First-principles data

When SmCo2B2 (I4/mmm) is calculated with PET-OMat-S (machine-learned potential), the volume is 12.5 Å^3/atom.

When Co8P8Te5Se3 (P1) is calculated with HSE06, the volume is 15.9 Å^3/atom.

We ran PBEsol on GaAlPAs (Cm) and found that its volume is 21.5 Å^3/atom.

When Sc2Cu2Sn (Cmmm) is calculated with PET-OMat-S (machine-learned potential), the volume is 18.3 Å^3/atom.

We ran HSE06 on MgHg2SeTe2 (Cm) and found that its volume is 32.6 Å^3/atom.

When ZrSe2I2 (P-1) is calculated with HSE06+D3, the volume is 33.2 Å^3/atom.

We ran r2SCAN on PdNi2InSb (P3m1) and found that its volume is 16.4 Å^3/atom.

When W5RuIr4 (P4/mmm) is calculated with PET-OMat-S (machine-learned potential), the volume is 15.2 Å^3/atom.

When Sc2HfRu3 (P4/mmm) is calculated with PBEsol, the volume is 16.1 Å^3/atom.

When SrCu (R-3m) is calculated with PBEsol, the volume is 29.9 Å^3/atom.

When Cs2RbI3Br6 (C2/m) is calculated with PBEsol, the volume is 37.9 Å^3/atom.

We ran r2SCAN on Sc8P2As2Bi3Sb (C2/m) and found that its volume is 23.1 Å^3/atom.

When TaW2Re4 (I4mm) is calculated with MACE-MPA-0 (machine-learned potential), the volume is 15.7 Å^3/atom.

We ran PBEsol on Ti2Pt3Ni3 (Pmmm) and found that its volume is 13.1 Å^3/atom.

When W2Co3Ni3 (R32) is calculated with MACE-MPA-0 (machine-learned potential), the volume is 12.1 Å^3/atom.

When CaAl2Se2Te2 (Cccm) is calculated with LDA, the volume is 26.7 Å^3/atom.

When BeCdSn2P4 (I-4) is calculated with PET-OMat-S+D3(BJ) (machine-learned potential), the volume is 22.1 Å^3/atom.

When TiTaB3 (Cmcm) is calculated with MACE-MPA-0 (machine-learned potential), the volume is 9.7 Å^3/atom.

When FeBiO4 (I4_1md) is calculated with r2SCAN, the volume is 12.3 Å^3/atom.

When YLu2Sc3Pd6 (Immm) is calculated with HSE06, the volume is 19.4 Å^3/atom.

We ran PET-OMat-S (machine-learned potential) on InAl4AsSb3P (Cm) and found that its volume is 27.9 Å^3/atom.

We ran EAM (force field) on ZrAg4 (C2/m) and found that its volume is 18.3 Å^3/atom.

When HfTi3Ni2Si4 (Amm2) is calculated with PBEsol, the volume is 14.0 Å^3/atom.

When Mg2Cd2S3Se (Cm) is calculated with HSE06, the volume is 24.9 Å^3/atom.

When HgB2C8N8 (P-3m1) is calculated with r2SCAN+D3(BJ), the volume is 16.4 Å^3/atom.

When Po (Pm-3m) is calculated with r2SCAN, the volume is 37.1 Å^3/atom. As measured, it has a volume of 37.43 Å³/atom (283 K, diffraction).

When Sr2PtAuAl12 (I4/mmm) is calculated with HSEsol+SOC, the volume is 19.8 Å^3/atom.

We ran PBEsol on Sr3CaS4 (Cmmm) and found that its volume is 25.5 Å^3/atom.

When UCo (I2_13) is calculated with r2SCAN, the volume is 15.3 Å^3/atom. Experiment gives UCo (I213) a volume of 16.05 Å³/atom (diffraction).

We ran PBEsol on Zr6O3N (R3) and found that its volume is 14.1 Å^3/atom.

When PtPd5P (P4/mmm) is calculated with PBEsol, the volume is 14.7 Å^3/atom.

When TaNb4Mn5 (P4/mmm) is calculated with MACE-MPA-0 (machine-learned potential), the volume is 14.4 Å^3/atom.